DFT results

1. Hf2VC3 (space group P21/m): PET-OMat-S (machine-learned potential) bulk modulus 244 GPa
2. ordered Sn0.375Si0.125Ge0.5 (space group P3m1), (11-20) biaxial strain, ε = -1%: DFT-PBE lattice constant a 4.241 Å, lattice constant c 14.04 Å, density 5.066 g/cm³, mean distance to the nearest neighbour 2.562 Å, shortest distance from Ge to its first shell of neighbours 2.452 Å, longest distance from Ge to its first shell of neighbours 2.658 Å
3. ordered In0.5Al0.5P (space group P-4m2), +1% [001] uniaxial strain, lateral dimensions fixed: DFT-PBEsol static dielectric constant 12
4. cubic perovskite cesium calcium fluoride, (001) biaxial strain, ε = +2%: DFT (LDA) energy relative to the unstrained cell 5.981 meV/atom, mean in-plane stress, positive in tension 2.631 GPa
5. ScTi3N4 (space group Pm-3m): GFN1-xTB (tight binding) volume 9 Å³/atom
6. Fe2PtNi (space group Pmmm), uniaxial strain ε = -1.2% along [010]: DFT-PBEsol density of states within about 0.2 eV of the Fermi level 0.644 states/eV per atom, mean Fermi velocity 3.988 10⁵ m/s, spin polarisation near the Fermi level -40.95 %, largest spin moment on one atom 2.665 μB, energy relative to the unstrained cell 1.157 meV/atom, uniaxial stress, positive in tension -2.414 GPa
7. ordered Sn0.25Ge0.25Si0.5O2 (space group P2/m): WC (remark: doubtful: it includes the strain energy of another functional's geometry) formation energy -2.1 eV/atom
8. rocksalt gallium(III) nitride (space group Fm-3m): SevenNet-l3i5 (machine-learned potential) volume 10 Å³/atom [experiment: GaN (P63mc): volume = 11.52 Å³/atom (diffraction)]
9. WS3 (tungsten trisulphide) (space group Imma), (010) biaxial strain, ε = -1%: PET-OMat-S (machine-learned potential) energy relative to the unstrained cell 2.455 meV/atom, mean in-plane stress, positive in tension -2.002 GPa
10. beta-quartz silicon dioxide, (11-20) biaxial strain, ε = +1%: DFT (LDA) strain normal to the (11-20) plane -1.073 %
11. Ge5Si (space group Imm2), +1.5% biaxial strain in the (001) plane: mBJ hole mass (harmonic mean over directions) 0.123 m_e
12. ordered CdS0.5Se0.5 (space group P4/mmm): rev-vdW-DF2 (remark: doubtful) density of states within about 0.4 eV of the Fermi level 0.130 states/eV per atom
13. Si3C2 (space group Cm), uniaxial strain ε = +1.6% along [010]: DFT-PBE lattice constant a 18.11 Å, lattice constant b 2.966 Å, lattice constant c 4.678 Å, density 2.959 g/cm³, mean distance to the nearest neighbour 1.863 Å, shortest distance from Si to its first shell of neighbours 1.856 Å
14. FeCoPt (space group I4mm): MACE-MPA-0 (machine-learned potential) formation energy -0.1 eV/atom
15. Zn4P2S (space group P4/mmm): PW91 theoretical band gap 0.0 eV
16. Rb2Sn2O3 (space group R-3m): HSE06@PBE theoretical smallest direct gap 1.891 eV
17. Rb2Cs2PI (space group R-3m): PET-MAD-S 1.6 (machine-learned potential) shear modulus (Hill average) 3.07 GPa, Young's modulus (Hill average) 8.18 GPa, elastic constant C11 13.38 GPa, elastic constant C12 7.73 GPa, elastic constant C13 5.72 GPa, elastic constant C33 9.80 GPa
18. InGa3Al2N6 (space group P3m1), -2.4% biaxial strain in the (0001) plane: PET-MAD-S 1.6 (machine-learned potential) energy relative to the unstrained cell 17.39 meV/atom, mean in-plane stress, positive in tension -10.24 GPa
19. Ni2Al5 (space group I4/mmm), +1.2% uniaxial strain along [110]: DFT (LDA) theoretical band gap 0.0 eV
20. ordered Sn0.75Ge0.25O (space group P21): rev-vdW-DF2 electron effective mass 0.39 m_e
21. WCS (space group C2/m), 5 GPa: rev-vdW-DF2 density of states within about 0.2 eV of the Fermi level 0.387 states/eV per atom
22. ordered Sc0.75In0.25N (space group C2/m), C2/m ordering, 42% unlike pairs: PBEsol0 theoretical band gap 2.7 eV
23. In2GaN3 (space group Cmc21): PET-OMAD-S+D3(BJ) (machine-learned potential) formation energy -0.3 eV/atom
24. Cd6S3Se2Te (space group Cm): Stillinger-Weber (force field) volume 27 Å³/atom